Calculated properties

FrIBrCl (R3m) by HSE06 -> theoretical widest gap near the Fermi level 3.148 eV, theoretical gap between filled and empty levels 3.148 eV
ZrSSe (Pmn21, orthorhombic), Te_{S} defect (site 2 of 2), Te doping level: 6.25% by HSE06+D3(BJ) -> theoretical widest gap near the Fermi level 1.046 eV, theoretical gap between filled and empty levels 1.046 eV; vs observed: undoped ZrSSe (alloy, P-3m1): band gap = 1.32 eV (optical absorption)
magnesium cadmium telluride MgCdTe2 (Pmn21, orthorhombic), Mg_{Cd}× defect, periodic cell with 32 atoms by sX-LDA -> theoretical widest gap near the Fermi level 1.964 eV, theoretical gap between filled and empty levels 1.964 eV
Ga4Al3P4As3 (R3m, rhombohedral), As_{Ga}× defect (site 3 of 4), periodic cell with 42 atoms by LDA -> theoretical widest gap near the Fermi level 0.390 eV, theoretical gap between filled and empty levels 0.390 eV
Ge6SnSe8, neutral Ge vacancy in a sheet, 30-atom cell by GAM -> theoretical widest gap near the Fermi level 0.564 eV, theoretical gap between filled and empty levels 0.564 eV
Cd4HgZnTe6 (Cm) by HSE06 -> theoretical widest gap near the Fermi level 1.205 eV, theoretical gap between filled and empty levels 1.205 eV
scandium aluminum nitride ScAlN2 (P2/m, monoclinic) by r2SCAN+SOC -> theoretical widest gap near the Fermi level 1.173 eV, theoretical gap between filled and empty levels 1.173 eV
barium lanthanum fluoride BaLaF5 (C2/c, monoclinic), Cu_{i}× defect, periodic cell with 28 atoms by HSE03 -> theoretical widest gap near the Fermi level 2.546 eV, theoretical gap between filled and empty levels 1.451 eV, net spin moment of the cell 1 μB, largest spin moment on one atom 0.124 μB